Computed values

Q: What does r2SCAN meta-GGA give for orthorhombic HoTaN₂ (space group Pnma, no. 62)?
A: The bulk modulus B is 238 GPa.

Task: estimate the r2SCAN meta-GGA result for orthorhombic In₄Sb₂O₉ (space group Pbam, no. 55).
Answer: bulk modulus B 82 GPa

Task: estimate the r2SCAN meta-GGA result for monoclinic YMoB₃ (space group P2₁/m, no. 11).
Answer: bulk modulus B 204 GPa

Task: estimate the r2SCAN meta-GGA result for monoclinic CuGeSiP₃ (space group Cm, no. 8).
Answer: bulk modulus B 98 GPa

Task: estimate the r2SCAN meta-GGA result for NdPtSb (space group P63mc).
Answer: bulk modulus B 96 GPa

Q: What does r2SCAN+rVV10 give for monoclinic KNa₃Al₄Se₆ (space group C2/m, no. 12)?
A: The bulk modulus B is 33 GPa.

Task: estimate the r2SCAN+rVV10 result for eulytite-type bismuth germanate.
Answer: bulk modulus B 64 GPa

Q: What does r2SCAN+U+rVV10 give for orthorhombic CuCdVO₄ (space group Cmcm, no. 63)?
A: The bulk modulus B is 124 GPa.

Q: What does r2SCAN+rVV10 give for triclinic RbCuTe₃ (space group P1̄, no. 2)?
A: The bulk modulus B is 23 GPa.

Q: What does r2SCAN meta-GGA give for Ba6La2In4O15 (space group Cc)?
A: The bulk modulus B is 72 GPa.

Task: estimate the r2SCAN+rVV10 result for rhombohedral PdPtTe₃ (space group R3̄m, no. 166).
Answer: bulk modulus B 66 GPa

Q: What does DFT (PBEsol) give for CaLa2Bi2 (space group P4/mbm)?
A: The bulk modulus B is 50 GPa.

Task: estimate the r2SCAN meta-GGA result for trigonal Zr₂TiC₃ (space group P3̄m1, no. 164).
Answer: bulk modulus B 237 GPa

Q: What does r2SCAN meta-GGA give for rhombohedral Cu₄GaP₁₀ (space group R3m, no. 160)?
A: The bulk modulus B is 87 GPa.

Q: What does r2SCAN meta-GGA give for orthorhombic Ba₃Pb₂(BO₃)₃Br (space group C222₁, no. 20)?
A: The bulk modulus B is 53 GPa.

Q: What does r2SCAN meta-GGA give for cubic calcium copper titanate (space group Im3̄, no. 204)?
A: The bulk modulus B is 228 GPa.
Experimentally, it has a bulk modulus of 212 GPa (powder, energy-dispersive X-ray diffraction to 46 GPa at room temperature).

Task: estimate the r2SCAN meta-GGA result for rhombohedral calcium arsenide (space group R3̄c, no. 167).
Answer: bulk modulus B 40 GPa

Q: What does r2SCAN meta-GGA give for rhombohedral Co₄GaGe₃ (space group R3, no. 146)?
A: The bulk modulus B is 172 GPa.

Q: What does r2SCAN meta-GGA give for tetragonal Nb₅In (space group P4/mmm, no. 123)?
A: The bulk modulus B is 159 GPa.

Task: estimate the r2SCAN+rVV10 result for Pb2TeCl2 (space group P-3m1).
Answer: bulk modulus B 39 GPa

Q: What does r2SCAN meta-GGA give for orthorhombic Cu₄₈Sn₁₅Sb (space group Fmm2, no. 42)?
A: The bulk modulus B is 123 GPa.

Q: What does r2SCAN meta-GGA give for MnGe2Se4 (space group Cc)?
A: The bulk modulus B is 22 GPa.

Q: What does r2SCAN meta-GGA give for monoclinic Eu₅Pt₂ (space group C2/c, no. 15)?
A: The bulk modulus B is 36 GPa.

Q: What does r2SCAN meta-GGA give for rhombohedral Mg₂RhZn₃ (space group R3̄m, no. 166)?
A: The bulk modulus B is 101 GPa.